Simulation summary

compound, space group, system, experimental value, theory, average volume per atom [Å^3/atom]
ZrNi₃Ge₂, "Pnma, no. 62", -, -, r2SCAN, 14.0
Ba₂Mn₂O₅, "Ama2, no. 40", -, -, r²SCAN+U, 14.7
Ba₃(BO₃)P, "P6₃/mmc, no. 194", -, volume 22.13 Å³/atom (diffraction), r2SCAN, 22.4
Ti₂Si₂O₇, "C2/m, no. 12", -, -, r²SCAN+U+rVV10, 11.0
GeSiTe₃, "P2₁/c, no. 14", -, -, r²SCAN+rVV10, 31.0
Pd₅Te₂, "C2/m, no. 12", -, -, r²SCAN+rVV10, 17.3
Cu₃PSe₃S, "Cm, no. 8", -, -, HSE06, 20.0
TmCuSe2, P3m1, -, -, r²SCANh, 22.5
ScTi2Al5, P4/mmm, -, -, r2SCAN, 16.7
SmFe₄Al₈, "I4/mmm, no. 139", -, -, r2SCAN, 14.8
Mg₃ZnTe₄, "I-42m, no. 121", -, -, r²SCAN+rVV10, 32.0
CdAlBiTe, "R3m, no. 160", -, -, r²SCANh, 33.3
CsIrP, "P4/nmm, no. 129", -, -, r2SCAN, 32.2
Ca6GeO8, Fm-3m, -, -, r2SCAN, 13.8
MgHg₃Te₄, "P-43m, no. 215", -, -, r2SCAN, 35.1
YCd₄, "Imma, no. 74", -, -, r²SCAN+rVV10, 22.7
rock-salt rubidium iodide, -, -, volume 49.47 Å³/atom (diffraction), r²SCAN+rVV10, 48.7
RbInO, "C2/m, no. 12", -, -, r2SCAN, 25.3
CaFe2O4-type BaLa₂O₄, -, -, -, HSE06, 17.9
inverse trirutile Cr₂WO₆, -, -, volume 10.35 Å³/atom (diffraction), r²SCANh, 10.3
spinel ZnFe2O4, Fd-3m, -, volume 10.74 Å³/atom (diffraction), r2SCAN, 10.7
ScRu2B3, Cmcm, -, -, PBEsol, 10.4
CaLaMgTaO₆, "P2₁, no. 4", -, -, r2SCAN, 12.3
beta-PtO2, Pnnm, -, -, r2SCAN, 10.7
MnFeGa2, Fm-3m, no spin, -, r2SCAN, 11.9
calcium hexaaluminate (CaAl₁₂O₁₉), "P6₃/mmc, no. 194", -, -, r²SCAN0, 9.0
YZrO3, C2, -, -, r2SCAN, 13.8
Mg₂InPN₄, "Pc, no. 7", -, -, HSE06+D3, 11.6
Y₂Sc₂Ge₂O, "I4/mmm, no. 139", -, -, r2SCAN, 19.8
YRhGa, "Pnma, no. 62", -, -, r2SCAN, 18.9
Mg4MnTiO8, P2/m, -, -, r²SCAN+U, 10.6
spinel CdAl2O4, Fd-3m, -, -, r²SCAN0, 10.3